Task: estimate the rVV10 result for Ge3S5Se (Cm, monoclinic).
Answer: mean atomic volume 21 Å3/atom

Q: What does r2SCAN+D3(BJ) give for Ba2Zn4AlGaSn2 (Amm2)?
A: The mean atomic volume is 23 Å3/atom.

Task: estimate the HSE06 result for Hg3ZnSe4 (Amm2, orthorhombic).
Answer: mean atomic volume 28 Å3/atom

Q: What does r²SCAN give for SnZnZr (P63/mmc, hexagonal)?
A: The mean atomic volume is 20 Å3/atom.

Q: What does HSEsol give for Au2Pd3Mg (P-3m1, trigonal)?
A: The mean atomic volume is 16 Å3/atom.

In experiments on ZrSiO4 (I41/amd), the volume is 10.91 Å³/atom (diffraction).
Task: estimate the SevenNet-l3i5 (machine-learned potential) result for ZrSiO4 (I-4m2).
Answer: mean atomic volume 12 Å3/atom

Q: What does r²SCAN give for AlInSc2N4 (C2/m, monoclinic) (-1.6% uniaxial strain along [100])?
A: The mean atomic volume is 11 Å3/atom.

Task: estimate the SevenNet-l3i5+D3(BJ) (machine-learned potential) result for ZrZn2O4 (Imma, orthorhombic).
Answer: mean atomic volume 12 Å3/atom

Q: What does PET-MAD-S 1.6 (machine-learned potential) give for Ga3In3Sb2As2P2 (Cm, monoclinic)?
A: The mean atomic volume is 27 Å3/atom.

Q: What does r²SCAN give for Al2Fe5 (R-3m, rhombohedral)?
A: The mean atomic volume is 12 Å3/atom.

Task: estimate the HSE06 result for Zn2CuTa (P4mm, tetragonal).
Answer: mean atomic volume 15 Å3/atom

As measured, unstrained BN (F-43m) has a volume of 5.91 Å³/atom (diffraction).
Q: What does PET-MAD-S 1.6 (machine-learned potential) give for BN (F-43m) (+1.2% uniaxial strain along [001])?
A: The mean atomic volume is 6 Å3/atom.

Task: estimate the HSE06 result for Ta4ZrTi3Si4 (C2/m).
Answer: mean atomic volume 16 Å3/atom

Task: estimate the r2SCAN+rVV10 result for AlS (R-3m, rhombohedral).
Answer: mean atomic volume 22 Å3/atom

Task: estimate the PBEsol result for Al2PtHf6 (P-62m, hexagonal) (at 8 GPa).
Answer: mean atomic volume 19 Å3/atom

Q: What does r²SCAN give for NiInCu2 (I-4m2)?
A: The mean atomic volume is 13 Å3/atom.

Q: What does HSE06 give for CuAgCl6 (R-3, rhombohedral)?
A: The mean atomic volume is 23 Å3/atom.

Task: estimate the r²SCAN result for SrMg2Ti2O7 (Imm2) (-1% uniaxial strain along [100]).
Answer: mean atomic volume 11 Å3/atom

Task: estimate the PBEsol result for Bi2Mg3CaN6 (P1, triclinic).
Answer: mean atomic volume 15 Å3/atom

Q: What does HSE06 give for GaZnHf4N2 (P-6m2, hexagonal)?
A: The mean atomic volume is 16 Å3/atom.

Task: estimate the BEEF-vdW result for MoTiSiGe3 (C2) (-1.5% biaxial strain in the (010) plane).
Answer: mean atomic volume 15 Å3/atom

Q: What does r²SCAN give for Ga2Ag2GeO6 (C2/m, monoclinic)?
A: The mean atomic volume is 13 Å3/atom.

Q: What does PET-OMat-S (machine-learned potential) give for NbTaVC3 (Imm2, orthorhombic)?
A: The mean atomic volume is 11 Å3/atom.

Task: estimate the r²SCAN result for Al5NAs4 (Imm2).
Answer: mean atomic volume 20 Å3/atom

Q: What does HISS give for RhIr2Fe (I-4m2, tetragonal)?
A: The mean atomic volume is 14 Å3/atom.

Q: What does SevenNet-l3i5 (machine-learned potential) give for TaCs2OI4Br (I4mm, tetragonal)?
A: The mean atomic volume is 44 Å3/atom.

Q: What does HSE06 give for Al3Co2Rh (P4/mmm, tetragonal) (remark: doubtful)?
A: The mean atomic volume is 12 Å3/atom.

Q: What does HSE06 give for W8TaZr (P-1, triclinic)?
A: The mean atomic volume is 16 Å3/atom.

As measured, Ga2CaO4 (P21/c) has a volume of 13.29 Å³/atom (diffraction).
Task: estimate the PBEsol result for Ga2CaO4 (Fd-3m, cubic).
Answer: mean atomic volume 12 Å3/atom

Task: estimate the LDA result for Al2GaAs3 (I-4m2, tetragonal) (at 2 GPa).
Answer: mean atomic volume 22 Å3/atom

Task: estimate the LDA result for ZnSc2GeN4 (I-4, tetragonal).
Answer: mean atomic volume 12 Å3/atom

Q: What does LDA give for Al3Sc4 (P6/mmm, hexagonal)?
A: The mean atomic volume is 19 Å3/atom.